Simulation summary

We ran OFR2 on AlCoCu (space group No. 107) and found that its volume is 11 Å^3/atom.
We ran r²SCAN on AlB3P3As (space group Pm) and found that its enthalpy of formation is -0.2 eV atom⁻¹.
We ran r²SCAN on Cs$_{4}$CuO$_{2}$RbS (space group No. 123) (remark: doubtful) and found that its average electronic part of the relative permittivity is 3.273 and its isotropically averaged refractive index n(λ → ∞) is 1.809.
When CoMo$_{4}$Nb (space group No. 65) is calculated with r2SCAN+rVV10, the density of states N(E) averaged over approximately E$_{F}$ ± 0.2 eV is 0.815 states/eV per atom, the degree of spin polarisation around E$_{F}$ is 15.22 % and the highest spin magnetic moment among all atomic sites is 1.920 μB.
We ran r2SCAN+rVV10 on ZnS (space group P3m1) (+1% biaxial strain in the (11-20) plane) and found that its E$_{strain}$ is 1.751 meV/atom and its mean in-plane normal stress in the tension-positive convention is 1.452 GPa.
We ran r²SCAN on AgOSc (space group No. 129) and found that its frequency of the lowest Γ-point optical mode (negative values denote imaginary frequencies) is 53.18 cm-1.
We ran GGA-PBEsol on Fe$_{3}$Si$_{2}$Ti (space group No. 164) and found that its calculated electronic band gap is 0.3 eV.
When CaIn$_{5}$Zn (space group No. 123) is calculated with PET-MAD-S 1.6 (machine-learned potential), the G$_{Hill}$ is 5.83 GPa, the isotropic Young's modulus in the Voigt–Reuss–Hill (VRH) scheme is 16.71 GPa, the elastic stiffness constant C$_{11}$ is 48.11 GPa, the elastic stiffness constant C$_{12}$ is 37.76 GPa, the elastic stiffness constant C$_{13}$ is 35.32 GPa and the elastic stiffness constant C$_{33}$ is 56.72 GPa.
When AgAlCsF$_{6}$ (space group No. 5) (lattice parameters set to RbAgAlF$_{6}$ values) is calculated with DFT-LDA, the density of states N(E) averaged over approximately E$_{F}$ ± 0.2 eV is 0.798 states/eV per atom.
When Al$_{2}$GaN$_{2}$P (space group No. 156) (-0.75% uniaxial deformation along [11-20]) is calculated with DFT-LDA, the volume is 13 Å^3/atom.
When Hf$_{2}$N$_{4}$NbZr (space group No. 187) is calculated with PET-MAD-S 1.6 (machine-learned potential), the G$_{Hill}$ is 178.0 GPa, the isotropic Young's modulus in the Voigt–Reuss–Hill (VRH) scheme is 424.9 GPa, the elastic stiffness constant C$_{11}$ is 480.4 GPa, the elastic stiffness constant C$_{12}$ is 117.2 GPa, the elastic stiffness constant C$_{13}$ is 86.96 GPa and the elastic stiffness constant C$_{33}$ is 535.7 GPa.
We ran GGA-PBEsol on AsGa$_{4}$NP$_{2}$ (space group No. 121) (under +5.4% shear between [110] and [001]) and found that its frequency of the lowest Γ-point optical mode (negative values denote imaginary frequencies) is 97.38 cm-1.
We ran WC on ordered LiCl$_{0.75}$Br$_{0.25}$ (space group No. 221) and found that its calculated electronic band gap is 5.9 eV.
When Ge$_{2}$Se$_{3}$Sr (space group No. 164) is calculated with M06-SX, the calculated electronic band gap is 1.6 eV.
When Al$_{2}$In$_{4}$P$_{3}$Sb$_{3}$ (space group No. 156) is calculated with r²SCAN, the frequency of the lowest Γ-point optical mode (negative values denote imaginary frequencies) is 27.94 cm-1.
When lead(II,IV) oxide (Pb$_{3}$O$_{4}$) (space group No. 14) is calculated with DFT-LDA (remark: without LO-TO splitting), the highest phonon wavenumber at q = 0 (without LO–TO splitting) is 624 cm-1. As measured, Pb3O4 (minium, P42/mbc) has a highest zone-centre phonon of 548 cm⁻¹ (powder, 295 K, micro-Raman).